trigonal CdSiSe (space group P3m1), pressurized to 1 GPa
functional: r²SCAN
remark: doubtful
lattice constant a: 3.703 Å

orthorhombic lead dioxide (space group Pnma), uniaxial [010] strain of +1%
functional: r²SCAN
lattice constant a: 8.041 Å
b: 3.557 Å
length of lattice vector c: 5.644 Å
ρ_calc: 9.843 g cm⁻³
average nearest-neighbor distance ⟨dNN⟩: 2.217 Å
d_min(Pb–first shell): 2.214 Å
expt.: unstrained PbO2 (tetragonal, P42/mnm): density 9.37 g/cm³

monoclinic Sr₂LuInTe₄ (space group P2/m), pressurized to 1 GPa
functional: r²SCAN
lattice constant a: 7.747 Å
b: 4.557 Å
length of lattice vector c: 8.143 Å
ρ_calc: 5.945 g cm⁻³
average nearest-neighbor distance ⟨dNN⟩: 3.150 Å
d_min(In–first shell): 3.231 Å

orthorhombic AgSnTlS₃ (space group Cmcm), -0.8% (001) biaxial strain
functional: r²SCAN
lattice constant a: 3.831 Å
b: 14.02 Å
length of lattice vector c: 10.62 Å
ρ_calc: 6.141 g cm⁻³
average nearest-neighbor distance ⟨dNN⟩: 2.528 Å
d_min(Sn–first shell): 2.603 Å

MgV2O4 (space group R3m)
functional: r²SCAN
remark: not the ground state
lattice constant a: 5.883 Å
length of lattice vector c: 14.76 Å
ρ_calc: 4.283 g cm⁻³
average nearest-neighbor distance ⟨dNN⟩: 1.949 Å
expt.: MgV2O4 (spinel, Fd-3m): density 4.246 g/cm³ (X-ray density)

monoclinic TaPtS₂Se₂ (space group Cm)
functional: r2SCAN+D3(BJ)
lattice constant a: 13.20 Å
b: 3.507 Å
length of lattice vector c: 5.998 Å
ρ_calc: 7.989 g cm⁻³
average nearest-neighbor distance ⟨dNN⟩: 2.436 Å
β angle of the conventional unit cell: 116.4 degrees

monoclinic In₂AlGa₂P₄As (space group Cm)
functional: HSE
lattice constant a: 20.81 Å
b: 4.008 Å
length of lattice vector c: 5.690 Å
ρ_calc: 4.327 g cm⁻³
average nearest-neighbor distance ⟨dNN⟩: 2.412 Å
β angle of the conventional unit cell: 105.9 degrees

Sr2CuO2Cl2 (space group I4/mmm), +1% uniaxial strain along [110]
functional: r²SCAN
lattice constant a: 3.979 Å
length of lattice vector c: 15.72 Å
ρ_calc: 4.560 g cm⁻³
average nearest-neighbor distance ⟨dNN⟩: 2.420 Å
d_min(Cu–first shell): 1.989 Å
first-shell Cu bond distance (max.): 1.989 Å
expt.: unstrained Sr2CuO2Cl2 (K2NiF4-type body-centred tetragonal, I4/mmm): a = 3.972, c = 15.613 Å (300 K, neutron diffraction)

Fe5Si7 (space group I4mm), -1% biaxial strain in the (001) plane
functional: GGA-PBEsol
lattice constant a: 7.294 Å
length of lattice vector c: 5.532 Å
ρ_calc: 5.369 g cm⁻³
average nearest-neighbor distance ⟨dNN⟩: 2.265 Å
d_min(Fe–first shell): 2.168 Å
first-shell Fe bond distance (max.): 2.481 Å

rhombohedral PtCo₃Ga₄ (space group R3), FM ordering
functional: r²SCAN
lattice constant a: 6.660 Å
length of lattice vector c: 8.152 Å
ρ_calc: 10.35 g cm⁻³
average nearest-neighbor distance ⟨dNN⟩: 2.406 Å

orthorhombic Ti₃NbMn₄ (space group Pmmm)
functional: GGA-PBEsol
lattice constant a: 2.963 Å
b: 4.191 Å
length of lattice vector c: 8.361 Å
ρ_calc: 7.298 g cm⁻³
average nearest-neighbor distance ⟨dNN⟩: 2.545 Å

Sn3HfS3Se5 (space group P3m1)
functional: r2SCAN+rVV10
lattice constant a: 3.752 Å
length of lattice vector c: 24.51 Å
ρ_calc: 5.700 g cm⁻³
average nearest-neighbor distance ⟨dNN⟩: 2.638 Å
d_min(S–first shell): 2.553 Å
first-shell S bond distance (max.): 2.602 Å

tetragonal HfTi₄MoSi₄ (space group P4/m)
functional: r²SCAN
lattice constant a: 6.707 Å
length of lattice vector c: 3.412 Å
ρ_calc: 6.255 g cm⁻³
average nearest-neighbor distance ⟨dNN⟩: 2.507 Å
d_min(Ti–first shell): 2.564 Å
first-shell Ti bond distance (max.): 2.690 Å

acetic acid (C₂H₄O₂) (space group Pna2₁)
functional: rVV10
lattice constant a: 12.98 Å
b: 3.824 Å
length of lattice vector c: 5.764 Å
ρ_calc: 1.394 g cm⁻³
average nearest-neighbor distance ⟨dNN⟩: 1.114 Å
expt.: a = 13.151, b = 3.923, c = 5.762 Å (40 K, X-ray diffraction, on the paper's own axes)

rhombohedral Cr₅Ga₂C₃ (space group R3̄m), pressurized to 4 GPa
functional: r²SCAN
lattice constant a: 2.851 Å
length of lattice vector c: 43.91 Å
ρ_calc: 7.016 g cm⁻³
average nearest-neighbor distance ⟨dNN⟩: 2.080 Å
d_min(C–first shell): 1.923 Å
first-shell C bond distance (max.): 2.043 Å

Ta3TiRh4Cu16 (space group P-43m), at 8 GPa
functional: r²SCAN
lattice constant a: 6.631 Å
ρ_calc: 11.50 g cm⁻³
average nearest-neighbor distance ⟨dNN⟩: 2.465 Å
d_min(Ta–first shell): 2.749 Å
first-shell Ta bond distance (max.): 2.861 Å
change in cell volume: -3.521 %

trigonal Hf₂TaS₂Se₄ (space group P3m1)
functional: rev-vdW-DF2
lattice constant a: 3.607 Å
length of lattice vector c: 18.21 Å
ρ_calc: 7.427 g cm⁻³
average nearest-neighbor distance ⟨dNN⟩: 2.593 Å

tetragonal NiIrCu₆ (space group P4/mmm), +2% (001) biaxial strain
functional: r²SCAN
lattice constant a: 5.263 Å
length of lattice vector c: 3.404 Å
ρ_calc: 11.14 g cm⁻³
average nearest-neighbor distance ⟨dNN⟩: 2.499 Å
d_min(Ni–first shell): 2.476 Å
first-shell Ni bond distance (max.): 2.631 Å

brookite titanium dioxide (space group Pbca), +0.75% (001) biaxial strain
functional: r²SCAN
lattice constant a: 5.189 Å
b: 9.264 Å
length of lattice vector c: 5.418 Å
ρ_calc: 4.074 g cm⁻³
average nearest-neighbor distance ⟨dNN⟩: 1.896 Å
d_min(Ti–first shell): 1.876 Å
expt.: TiO2 (Pbca): a = 5.138 Å (single crystal, 298 K, single-crystal X-ray diffraction, on the paper's own axes); unstrained TiO2 (brookite, Pbca): density 4.17 g/cm³ (theoretical density)

monoclinic Ti₂Sn₃S₅Se₅ (space group Cm), +1.5% (001) biaxial strain
functional: r2SCAN+D3(BJ)
lattice constant a: 32.21 Å
b: 3.699 Å
length of lattice vector c: 5.959 Å
ρ_calc: 4.710 g cm⁻³
average nearest-neighbor distance ⟨dNN⟩: 2.538 Å
d_min(Ti–first shell): 2.335 Å

orthorhombic Ba₄Mg₄AsP₃O₂ (space group Amm2), -1.5% (010) biaxial strain
functional: HSE
lattice constant a: 6.059 Å
b: 6.161 Å
length of lattice vector c: 16.48 Å
ρ_calc: 4.568 g cm⁻³
average nearest-neighbor distance ⟨dNN⟩: 2.511 Å
d_min(O–first shell): 2.160 Å

monoclinic ZrTiGeSi₃ (space group C2), uniaxial [001] strain of +2.4%
functional: r²SCAN
lattice constant a: 5.016 Å
b: 8.565 Å
length of lattice vector c: 5.184 Å
ρ_calc: 5.118 g cm⁻³
average nearest-neighbor distance ⟨dNN⟩: 2.640 Å
d_min(Ge–first shell): 2.610 Å

tetragonal MnCo₃Al₂Ga₂ (space group P4/mmm), 8% unlike-species pairs, P4/mmm ordering
functional: GGA-PBEsol
lattice constant a: 2.807 Å
length of lattice vector c: 23.68 Å
ρ_calc: 7.566 g cm⁻³
average nearest-neighbor distance ⟨dNN⟩: 2.461 Å

orthorhombic Cu₂TiSeTe₂ (space group Cmc2₁), uniaxial [010] strain of -1%
functional: r²SCAN
lattice constant a: 12.79 Å
b: 6.380 Å
length of lattice vector c: 6.304 Å
ρ_calc: 6.573 g cm⁻³
average nearest-neighbor distance ⟨dNN⟩: 2.460 Å
d_min(Te–first shell): 2.628 Å

trigonal PdAu₃Sn₆ (space group P3m1), -1.6% (0001) biaxial strain
functional: r²SCAN
lattice constant a: 4.478 Å
length of lattice vector c: 13.43 Å
ρ_calc: 10.04 g cm⁻³
average nearest-neighbor distance ⟨dNN⟩: 2.793 Å
d_min(Pd–first shell): 2.720 Å
first-shell Pd bond distance (max.): 2.893 Å

monoclinic CaCr₂S₄ (space group P2/m), parallel magnetic moments
functional: GGA-PBEsol
lattice constant a: 5.986 Å
b: 3.564 Å
length of lattice vector c: 6.569 Å
ρ_calc: 3.387 g cm⁻³
average nearest-neighbor distance ⟨dNN⟩: 2.427 Å

rhombohedral TaTi₃V₆W₂ (space group R3m)
functional: r²SCAN
lattice constant a: 5.072 Å
length of lattice vector c: 24.78 Å
ρ_calc: 9.005 g cm⁻³
average nearest-neighbor distance ⟨dNN⟩: 2.673 Å

Ru2PdNi3GeSi2 (space group Amm2), Amm2 order with 67% unlike pairs
functional: r²SCAN
lattice constant a: 3.714 Å
b: 10.37 Å
length of lattice vector c: 5.783 Å
ρ_calc: 9.148 g cm⁻³
average nearest-neighbor distance ⟨dNN⟩: 2.328 Å

TiSnSSe3 (space group Cm)
functional: r2SCAN+D3(BJ)
lattice constant a: 13.74 Å
b: 3.626 Å
length of lattice vector c: 6.486 Å
ρ_calc: 5.049 g cm⁻³
average nearest-neighbor distance ⟨dNN⟩: 2.552 Å
β angle of the conventional unit cell: 117.6 degrees

rhombohedral Ga₂Al₅P₇ (space group R3m), uniaxial [112̄0] strain of +2%
functional: HSE
lattice constant a: 3.865 Å
length of lattice vector c: 66.02 Å
ρ_calc: 2.828 g cm⁻³
average nearest-neighbor distance ⟨dNN⟩: 2.366 Å
d_min(P–first shell): 2.365 Å
first-shell P bond distance (max.): 2.384 Å

trigonal Zr₂PtS₆ (space group P3̄1m), -1% (0001) biaxial strain
functional: HSE06+D3
lattice constant a: 6.094 Å
length of lattice vector c: 6.141 Å
ρ_calc: 4.791 g cm⁻³
average nearest-neighbor distance ⟨dNN⟩: 2.442 Å
d_min(Pt–first shell): 2.413 Å
first-shell Pt bond distance (max.): 2.413 Å

TaNbRu2Cu4 (space group Pmm2)
functional: r²SCAN
lattice constant a: 3.644 Å
b: 3.902 Å
length of lattice vector c: 7.681 Å
ρ_calc: 11.10 g cm⁻³
average nearest-neighbor distance ⟨dNN⟩: 2.596 Å
d_min(Ta–first shell): 2.534 Å